r²SCAN+rVV10 predicts that α-Cs3Sb2Cl9 [P-3m1] has a highest mode slope of 7.2 cm-1/GPa, a highest mode Gruneisen parameter of 0.38, a least Gruneisen parameter of modes from 50 cm-1 of 0.24 and a bulk modulus of 16 GPa.

r²SCAN+U gives Mn3O2(BO3) [Pbam] a volume of 10.3 Å³/atom. Experiment gives it a volume of 9.74 Å³/atom (diffraction).

HSE06 + SOC predicts that CuGa3As2Se2 [P-4m2] has a undoped carriers of each sign (600 K) of 1.4e+15 per cm³ and a undoped carriers of each sign (900 K) of 6.2e+16 per cm³.

r²SCAN predicts that SmPO4 [P6422] has an electronic permittivity of 2.78, an ionic permittivity of 5.19, a refractive index of 1.67, a birefringence of 0.097, a reflectance below the gap of 0.063 and an electronic polarisability of 7.99 Å³ per formula unit.

r²SCAN+U predicts that monoclinic CuMnO2 (temp. 600 K) has a frequency below which heat is carried (50%) of 69 cm-1 and a frequency below which heat is carried (90%) of 253 cm-1.

HSE06 + SOC predicts that holes in Ga2SiS [I-42d] has a Seebeck coefficient at 600 K (doping 1e+18 per cm³) of 729 μV/K, a Seebeck coefficient at 600 K (doping 1e+19 per cm³) of 531 μV/K, a Seebeck coefficient at 600 K (doping 1e+20 per cm³) of 333 μV/K and a Seebeck coefficient at 600 K (doping 1e+21 per cm³) of 145 μV/K.

HSE06 + SOC gives Ba2CaGa2As4 [C2/m] a undoped Seebeck coefficient (best conducting, 300 K) of -881 μV/K, a undoped Seebeck coefficient (best conducting, 600 K) of -480 μV/K, a undoped Seebeck coefficient (best conducting, 900 K) of -341 μV/K, a undoped Seebeck coefficient (second, 300 K) of 493 μV/K, a undoped Seebeck coefficient (second, 600 K) of 415 μV/K and a undoped Seebeck coefficient (second, 900 K) of 370 μV/K.

r²SCAN predicts that MgAgAu2 [I4/mmm] has a phonon-limited resistivity at 300 K of 4.3 μΩ cm.

r²SCAN predicts that Ba11In6O3 [I4/mcm] has a rms displacement along one axis at 0 K (Ba) of 0.046 Å, a rms displacement along one axis at 0 K (In) of 0.047 Å and a rms displacement along one axis at 0 K (O) of 0.074 Å.

r²SCAN gives the C 1s core level of 2H-SiC [P63mc] (reference: graphite, in space group 194) a binding energy from the valence band top of 281.68 eV, a binding energy shift of -2.72 eV, an initial state part of the shift of -2.60 eV and a screening part of the shift of -0.12 eV.

HSE06 gives CsHS2O7 [P-1] an electronic permittivity of 2.18, a refractive index of 1.48, a birefringence of 0.042, a reflectance below the gap of 0.037 and an electronic polarisability of 11.9 Å³ per formula unit.

r²SCAN+U predicts that CuFeF6 [R-3] has a highest phonon frequency of 611 cm-1, a highest longitudinal phonon frequency at gamma of 593 cm-1, a mean phonon frequency of 302 cm-1, a Debye temperature of the mean phonon frequency of 580 K, a widest phonon gap of 28 cm-1 and a zero point energy of 56.2 meV/atom.

r²SCAN+U+rVV10 gives O1-NiO2 [P-3m1] (remark: without LO-TO splitting) a highest zone-center phonon frequency of 692 cm-1.

r²SCAN + SOC predicts that Y2SnSe4 [C2/m] (remark: The undoped crystal's own electrons and holes change the coefficient by 10 μV/K or more up to 10¹⁸ per cm³ at 900 K, and the second set's often at heavier doping and lower temperature too. Those values hang on the gap, and on giving electrons and holes the same relaxation time. r2SCAN usually makes a gap too narrow. HSE06 gives these bands a gap of 1.20 eV) has a undoped Seebeck coefficient with scattering by density of states (600 K) of 387 μV/K and a undoped Seebeck coefficient with scattering by density of states (900 K) of 246 μV/K.

r²SCAN+U predicts that CaCoGe2O6 [C2/c] (temp. 300 K) has a frequency below which heat is carried (50%) of 68 cm-1 and a frequency below which heat is carried (90%) of 196 cm-1.

r²SCAN gives Zr2Ge [P-62m] a rms displacement along one axis at 298 K (Zr) of 0.067 Å and a rms displacement along one axis at 298 K (Ge) of 0.073 Å.

r²SCAN+rVV10 gives K3PS4 [Pnma] a highest phonon frequency of 577 cm-1, a highest longitudinal phonon frequency at gamma of 577 cm-1, a mean phonon frequency of 203 cm-1, a Debye temperature of the mean phonon frequency of 390 K, a widest phonon gap of 144 cm-1 and a zero point energy of 37.8 meV/atom.

r²SCAN+rVV10 gives Mn3PSe8 [R-3m] a formation energy of -0.52 eV/atom.

HSE06 + SOC predicts that holes in the valence band of Ba3ZrSn2O9 [P-3m1] has a Seebeck coefficient at 300 K (doping 1e+18 per cm³) of 733 μV/K, a Seebeck coefficient at 300 K (doping 1e+19 per cm³) of 535 μV/K, a Seebeck coefficient at 300 K (doping 1e+20 per cm³) of 338 μV/K and a Seebeck coefficient at 300 K (doping 1e+21 per cm³) of 151 μV/K.

r²SCAN gives HoBi2O4Br [P4/mmm] (temp. 600 K) a frequency below which heat is carried in 100 nm grains (50%) of 64 cm-1 and a frequency below which heat is carried in 100 nm grains (90%) of 330 cm-1.

r²SCAN predicts that SrCF [C2/m] has a mean phonon frequency (Sr) of 135 cm-1, a mean phonon frequency (C) of 532 cm-1 and a mean phonon frequency (F) of 237 cm-1.

HSE06 + SOC predicts that negative charge carriers (e⁻) in Zn2Si2AsP3 [C2] has a highest power factor over relaxation time (with a coefficient of at least 100 microvolt per K, 900 K) of 50 ×10¹⁰ W/(m K² s).

r²SCAN+rVV10 predicts that K4CdCl6 [R-3c] has a rms displacement at 298 K (K, c) of 0.151 Å, a rms displacement at 298 K (K, perpendicular to c) of 0.163 Å, a rms displacement at 298 K (Cd, c) of 0.117 Å, a rms displacement at 298 K (Cd, perpendicular to c) of 0.124 Å, a rms displacement at 298 K (Cl, c) of 0.141 Å and a rms displacement at 298 K (Cl, perpendicular to c) of 0.148 Å.

r²SCAN+rVV10 gives Mo2TeSe3 [P-6m2] (temp. 600 K) a lattice thermal conductivity of 13 W/(m K), an isotopically pure lattice thermal conductivity of 14 W/(m K), a lattice thermal conductivity in 100 nm grains of 7.9 W/(m K), a lattice thermal diffusivity of 7.0 mm²/s, an isochoric heat capacity of 1.86 MJ/(m³ K) and a heat capacity weighted anharmonic linewidth percent of frequency of 0.78.